crystal  space group  case  theory  remark  result  experiment
GeSi5  I-4m2  -  AM05  -  lowest optical phonon at the zone centre (negative if imaginary) 108.1 cm⁻¹  -
Fe2CoNi  Pmm2  -  PET-OMat-S (machine-learned potential)  -  energy of formation 0.02 eV/atom  -
ordered Rb0.5Li0.5CuTe  P-3m1  -  DFT-PBEsol  doubtful  mean electron mass 0.13 m_e  -
NiPt  R-3m  -  PET-OMat-S (machine-learned potential)  -  volume 13.5 Å³/atom  -
4H-silicon carbide  -  P = 12 GPa, initial structure P63mc, form 1  PW91  -  mean electronic relative permittivity 6.928  SiC (4-layer polytype, P63mc) at ambient pressure: electronic permittivity 6.78 (along c, fit to measured refractive indices)
ordered Ba0.5Ca0.5Ga2O4  Imm2  -1% equibiaxial strain in (001)  DFT-PBEsol  -  volume 13.7 Å³/atom  unstrained Ba0.5Ca0.5Ga2O4 (Imm2): volume 14.01 Å³/atom (293 K, diffraction)
C6Si5Sn  P3m1  +1.5% equibiaxial strain in (0001)  DFT-PBE  -  mean electron mass 0.41 m_e  -
Ge3Si5  P3m1  -  GFN1-xTB (tight binding)  -  volume 22.9 Å³/atom  -
ScInN2  R-3m  -  DFT-PBEsol  -  hole mass (harmonic mean over directions) 0.396 m_e; shear modulus (Hill average) 107.1 GPa; Young's modulus (Hill average) 270.7 GPa; elastic constant C11 377.2 GPa; elastic constant C12 111.6 GPa  -
cobalt monoboride  Pnma  at p = 2.5 GPa  DFT-PBE  -  theoretical band gap 0.00 eV  CoB (Pnma) at ambient pressure: band gap 0 eV (a metal, no gap)
ScTe  F-43m  -  PET-OMAD-S (machine-learned potential)  -  energy relative to the NiAs type structure 495.5 meV/atom  -
B2 RhTi  -  -  MACE-MPA-0 (machine-learned potential)  doubtful: the cell is unstable against strain in DFT  elastic constant C11 137.9 GPa; elastic constant C12 170.2 GPa; elastic constant C44 46.40 GPa  -